rev-vdW-DF2 run on trigonal ReS4Ti (P-3m1, No. 164), at 4 GPa finished: calculated energy gap = 0.00 eV
DFT (PBEsol) run on orthorhombic Ca2Co2Mg (Immm, No. 71) finished: bulk elastic modulus = 56 GPa
HSE06 hybrid DFT run on monoclinic Ag3F7Hf (Cm, No. 8), +1.2% uniaxial strain parallel to [100] finished: calculated energy gap = 3.47 eV
LDA (VWN) run on trigonal PtSe2Te2V (P-3m1, No. 164), lattice fixed to that of TaPtSe2Te2 finished: DOS near E_F (about ±0.2 eV) = 0.471 states/eV per atom, spin polarization around the Fermi energy = 23.92 %, maximum spin magnetic moment on a single atom = 0.944 Bohr magnetons
DFT (PBEsol) run on rutile MoO2 (P42/mnm), -1.5% biaxial strain in the (110) plane (remark: doubtful) finished: strain energy per atom = 6.851 meV per atom, mean in-plane normal stress in the tension-positive convention = 0.294 GPa
r2SCAN meta-GGA run on monoclinic Hf2N4TiZr (C2/m, No. 12), (100) in-plane biaxial strain of +3% finished: cell volume per atom = 11.7 Å³/atom
HSE06 hybrid DFT run on Cd2Zn6SeSTe6 (Cm) finished: calculated minimum direct energy gap = 1.693 eV
DFT (PBEsol) run on monoclinic Na2S4SbSc (P2/m, No. 10) finished: calculated energy gap = 1.32 eV
MACE-MPA-0 (machine-learned potential) run on monoclinic C4HfW2Zr (C2/m, No. 12) (remark: without LO-TO splitting) finished: highest-frequency Γ mode without LO–TO splitting = 640 1/cm
DFT (PBEsol) run on orthorhombic BaCa2Pb (Cmcm, No. 63) finished: cell volume per atom = 39.0 Å³/atom
DFT (PBEsol) run on hexagonal AlMn2 (P-62m, No. 189) finished: net magnetization = 0.93 μ_B/atom
r2SCAN meta-GGA run on GaAl3SbPAs2 (Imm2), Imm2 order with 100% unlike pairs finished: hole effective mass (harmonic mean over directions) = 0.236 mₑ, energy relative to the Amm2 ordering = 9.350 meV per atom
DFT (PBEsol) run on cubic HfO4Si (F-43m, No. 216) finished: cell volume per atom = 23.0 Å³/atom; vs experimental value: HfO4Si (I41/amd): volume = 10.73 Å³/atom (diffraction)
rVV10 run on tetragonal Cd2CoMn (P4/mmm, No. 123) finished: DOS near E_F (about ±0.2 eV) = 0.800 states/eV per atom, average v_F = 3.239 10⁵ m/s, spin polarization around the Fermi energy = -55.10 %, maximum spin magnetic moment on a single atom = 3.635 Bohr magnetons, spin-orbit-induced magnetic anisotropy energy (positive for an easy axis) = -0.143 meV per atom, uniaxial magnetocrystalline anisotropy constant K_u (positive for easy axis) = -1.383 MJ/m³
r2SCAN meta-GGA run on tetragonal HfIn5Rh (P4/mmm, No. 123), at 2 GPa finished: DOS near E_F (about ±0.2 eV) = 0.370 states/eV per atom
DFT (PBEsol) run on RuIr2Co2 (P-3m1), spins 120° spiral finished: net magnetization = 0.00 μ_B/atom
HSE06 hybrid DFT run on tetragonal AgAl2CuS4 (I-42m, No. 121), at 5 GPa finished: CBM effective mass = 0.26 mₑ
WC run on orthorhombic GaRhZr (Pnma, No. 62) (remark: doubtful: it includes the strain energy of another functional's geometry) finished: energy per atom referenced to the P-62m structure = 36.64 meV per atom
WC run on TaMoCo4Al2 (P4/mmm), +1.5% biaxial strain in the (001) plane finished: net magnetization = 0.54 μ_B/atom
vdW-DF-C09 run on Mg2CdGeS4 (Cm) (remark: doubtful) finished: cell volume per atom = 18.9 Å³/atom
evGW@r2SCAN run on cubic Br6RbV (F-43m, No. 216), lattice fixed to that of CsVBr6 finished: photon energy at which the absorption coefficient reaches 10 μm⁻¹ = 3.954 eV, spectral reflectance at 589 nm = 11.59 %, refractive index n (λ = 589 nm) = 2.032, absorption index k at 589 nm = 0.000, refractive index n (λ = 193 nm) = 1.524, absorption index k at 193 nm = 1.531
r2SCAN meta-GGA run on monoclinic Co7Cr3 (C2/m, No. 12) finished: conventional-cell β = 101.1 degrees
DFT (PBEsol) run on orthorhombic Ru6Si5Ti (Cmmm, No. 65) finished: DOS near E_F (about ±0.4 eV) = 0.201 states/eV per atom
PBEsol+SOC run on tetragonal B2Fe2Hf (I4/mmm, No. 139) finished: net magnetization = 0.00 μ_B/atom